Calculated properties

MgBePb2As4 in I-4, no. 82 was studied in r²SCAN, where its ΔEf equals -0.18 eV per atom.
Within LDA (VWN), SnBiO2Br in I4mm, no. 107 is found to have a directional harmonic mean hole mass ⟨1/mh*⟩⁻¹ of 1.164 m₀.
Within HISS, Li2SnO3 in C2/c, no. 15 is found to have a calculated band-gap energy of 4.96 eV.
Within r²SCAN, CaAuAl6 in P4/mmm, no. 123 is found to have a ΔEf of -0.33 eV per atom.
GaGeP in P3m1, no. 156 was studied in PBEsol0, where its calculated smallest direct gap equals 2.197 eV.
Within HSE06, CaYAgGa in F-43m, no. 216 is found to have a near-Fermi-level density of states (DOS, window half-width ≈ 0.2 eV) of 0.427 states/eV per atom and an average electron speed at the Fermi level of 6.562 10⁵ m/s.
Within GGA-PBEsol, Y2Au2Sn in Immm is found to have a ΔEf of -0.81 eV per atom.
In the lab, BN (hexagonal (layered), P63/mmc) shows a smallest direct gap of 6.42 eV (film, 300 K, photocurrent excitation spectroscopy). BN in P-6m2, no. 187 (under uniaxial strain of -1.5% in the [1-100] direction) was studied in r2SCANh, where its calculated smallest direct gap equals 5.878 eV.
Within HSE12s, Ti6Ga2C in P-62m, no. 189 is found to have a near-Fermi-level density of states (DOS, window half-width ≈ 0.2 eV) of 0.432 states/eV per atom.
BaCdGe in P63/mmc was studied in LDA, where its near-Fermi-level density of states (DOS, window half-width ≈ 0.2 eV) equals 0.229 states/eV per atom.
Within r²SCAN, HgZn2SSe2 in Imm2, no. 44 is found to have a calculated smallest direct gap of 0.848 eV.
Within vdW-DF-cx, CsCl-type RuAl (+0.5% equibiaxial strain in (110)) is found to have a near-Fermi-level density of states (DOS, window half-width ≈ 0.2 eV) of 0.811 states/eV per atom, an average electron speed at the Fermi level of 5.468 10⁵ m/s, an E_strained − E_unstrained of 0.901 meV atom⁻¹ and a direction-averaged in-plane stress σip (positive for tension) of 2.060 GPa.
La2Rh4ZnIn5 in Cmmm, no. 65 was studied in GGA-PBEsol, where its ΔEf equals -0.47 eV per atom.
Within r²SCAN, IrAg7 in Fm-3m, no. 225 (+3% equibiaxial strain in (001)) is found to have a lowest ω_opt(Γ) (< 0 if imaginary) of 56.78 1/cm.
In experiments on CaF2 (Fm-3m), the thermal conductivity is 9.7 W/(m K). Within r²SCAN, α-CaF2 (remark: doubtful) is found to have a lattice thermal conductivity at room temperature, averaged over x, y and z of 10.97 W/m·K and a mean phonon thermal conductivity κph at room temperature, excluding phonon-isotope scattering of 11.03 W/m·K.
Rb2K2SeS in Pmn21 was studied in HSE06, where its mass density equals 2.871 g/cm^3, its mean distance to the closest neighbouring atom equals 3.275 angstrom, its unit-cell parameter a equals 5.088 angstrom, its lattice parameter b equals 8.452 angstrom, its lattice parameter c equals 9.688 angstrom and its mean interatomic distance between sulfur and its 9 nearest neighbouring atoms equals 3.413 angstrom.
Pb2Be4S3Se3 in P3m1, no. 156 was studied in HISS+SOC, where its calculated band-gap energy equals 0.00 eV.
Ba2TiSnSe6 in Fm-3m was studied in TPSS, where its average volume per atom equals 28.2 Å³ per atom.
BaIr2Sb2 in I4/mmm was studied in LDA (remark: without LO-TO splitting), where its top zone-centre optical mode equals 208 1/cm.
Within AM05, Ti2Rh in I4/mmm is found to have an average electron speed at the Fermi level of 4.029 10⁵ m/s.
YInO3 in Pnma, no. 62 was studied in r²SCAN, where its lowest ω_opt(Γ) (< 0 if imaginary) equals 46.13 1/cm.
Within MACE-MPA-0 (machine-learned potential), La2NbAsO8 in I-4m2, no. 119 (+1% equibiaxial strain in (100)) is found to have an average volume per atom of 16.4 Å³ per atom.
Within GGA-PBEsol, Ca2SrCl6 in P-62m is found to have a calculated smallest direct gap of 4.545 eV.
InGa3Te2S2 in P3m1, no. 156 was studied in optPBE-vdW, where its average volume per atom equals 28.6 Å³ per atom.
CdAlNO in Pmc21 (on the lattice of ZnAlNO) was studied in HSE06, where its calculated band-gap energy equals 2.51 eV.
Within HSE06, CsSnFBr2 in P21/m, no. 11 (pressurized to 6 GPa) is found to have a maximum distance from Br to its first-shell neighbors of 2.905 angstrom and a change in cell volume of -21.73 %.
Within HSE06, ordered Ga0.2Al0.8As in R3m, no. 160 is found to have a calculated smallest direct gap of 2.167 eV.
La2RhSe in P4/mmm, no. 123 was studied in r2SCAN+SOC, where its near-Fermi-level density of states (DOS, window half-width ≈ 0.2 eV) equals 0.745 states/eV per atom and its average electron speed at the Fermi level equals 4.218 10⁵ m/s.
Zn3Al2S5Se in R3, no. 146 ((0001) in-plane biaxial strain of -1.5%, no out-of-plane cell relaxation) was studied in HSE06, where its calculated band-gap energy equals 3.59 eV.
WSe4 in P4/mcc, no. 124 was studied in HSE06 (remark: doubtful), where its near-Fermi-level density of states (DOS, window half-width ≈ 0.2 eV) equals 0.251 states/eV per atom.
Ga4P3Bi in R3m, no. 160 was studied in PET-OMAD-S (machine-learned potential), where its average volume per atom equals 22.5 Å³ per atom.
Within r²SCAN, YAgZnAl2 in I4mm, no. 107 is found to have a lowest ω_opt(Γ) (< 0 if imaginary) of 101.9 1/cm.